Computed values

According to GGA-PBE, CdHgSSe in P3m1 (-0.75% uniaxial strain along [11-20]) has a volume of 28.4 Å³ per atom.
According to HSE, TiGeO4 in P-421m has a calculated smallest direct gap of 3.126 eV.
At the rSCAN level, Pb3Zr2SnO9 in P4mm, #99 shows a calculated band gap of 2.73 eV.
At the RPBE level, MnFe3 in C2/m, #12 (+3% uniaxial strain along [001]) shows a net moment of 0.00 μB per atom.
At the GGA-PBEsol level, Mg2ZnO3 in Immm, #71 (-1.6% biaxial strain in the (010) plane) shows a lattice constant a of 2.948 Å, a lattice constant b of 4.285 Å, a lattice constant c of 8.826 Å, a density of 4.824 g/cm³, a mean distance to the nearest neighbour of 2.075 Å and a shortest distance from Zn to its first shell of neighbours of 2.108 Å.
At the DFT-LDA level, MoReSe4 in Cm, #8 (on the lattice of MoReS4) shows a density of states within about 0.2 eV of the Fermi level of 0.332 states/eV per atom.
According to SevenNet-0 (machine-learned potential), HgZnIn4O8 in F-43m, #216 has a longitudinal speed of sound in a polycrystal of 4.995 km/s, a transverse speed of sound in a polycrystal of 2.363 km/s and an elastic Debye temperature of 327.7 K.
According to PET-OMat-S (machine-learned potential), Fe6CoPt in P4/mmm, #123 (remark: without LO-TO splitting) has a top optical phonon of 278 cm⁻¹.
In the lab, BN (F-43m) shows a shear modulus of 409 GPa (cubic), a Young's modulus of 909 GPa (cubic (c-BN)), a C11 of 820 GPa, a C12 of 190 GPa (cubic (c-BN)) and a C44 of 480 GPa (cubic). According to DFT-LDA, BN (boron nitride) in F-43m, #216 has a shear modulus (Hill average) of 405.2 GPa, a Young's modulus (Hill average) of 905.3 GPa, an elastic constant C11 of 820.5 GPa, an elastic constant C12 of 180.7 GPa and an elastic constant C44 of 474.6 GPa.
According to r²SCAN, ordered CdSe0.25Te0.75 in P3m1, #156 has a hole mass (harmonic mean over directions) of 0.238 m_e.
According to SevenNet-0 (machine-learned potential), Ti3SiO8 in C2/m, #12 has a volume of 10.0 Å³ per atom.
At the GGA-PBE level, TiSi in Cmmm (+3% biaxial strain in the (100) plane) (remark: doubtful) shows an energy relative to the unstrained cell of 13.59 meV/atom.
At the GGA-PBEsol level, TaAl5 in P-3m1 (remark: doubtful: the k-mesh, or the interpolation on it, may be too coarse) shows a lattice constant a of 2.897 Å and a lattice constant c of 27.32 Å.
According to GGA-PBEsol, InWO3 in Pm-3m (started as R-3c) has an energy of formation of -1.62 eV per atom.
At the GGA-PBE level, TiMoN in Cmmm, #65 shows a lattice constant a of 6.944 Å, a lattice constant b of 7.154 Å, a lattice constant c of 2.983 Å, a density of 7.075 g/cm³ and a mean distance to the nearest neighbour of 2.033 Å.
At the GGA-PBEsol level, CoNi3Ge2Si2 in Pm, #6 (+3% uniaxial strain along [010]) shows a longest distance from Co to its first shell of neighbours of 2.835 Å and a mean transverse strain of -1.335 %.
According to GGA-PBEsol, Mg2Cd2Se3Te in P3m1, #156 (remark: without LO-TO splitting) has a top optical phonon of 308 cm⁻¹.
According to r²SCAN, a 2D form of Ti2S2SeTe (on the lattice of Zr2S2SeTe) (remark: doubtful: the gap is so narrow that the bands may be crossed or inverted) has a calculated band gap of 0.07 eV.
When unstrained HfN (Fm-3m) is measured, the volume is 11.53 Å³/atom (diffraction). According to PW91, HfN (hafnium(III) nitride) in F-43m, #216 (+2.4% biaxial strain in the (001) plane) has a volume of 15.1 Å³ per atom.
According to GGA-PBE, Y2CdP2Br2 in R3m has a volume of 30.0 Å³ per atom.
At the GGA-PBE level, fluorite-type PtGa2 in Fm-3m, #225 shows a density of states within about 0.2 eV of the Fermi level of 0.440 states/eV per atom, a mean Fermi velocity of 9.525 10⁵ m/s, a shear modulus (Hill average) of 18.81 GPa, a Young's modulus (Hill average) of 53.33 GPa, an elastic constant C11 of 124.9 GPa and an elastic constant C12 of 99.79 GPa.
At the GGA-PBE level, LaY in P-6m2, #187 (+2.4% biaxial strain in the (0001) plane) (remark: doubtful) shows an energy relative to the unstrained cell of 8.501 meV/atom.
According to r²SCAN, WMo3 in Cmmm (-3% uniaxial strain along [010]) (remark: without LO-TO splitting) has a top optical phonon of 266 cm⁻¹.
At the PBE+U level, Na3PdMnO4 in Cmcm, #63 shows a net moment of 0.00 μB per atom.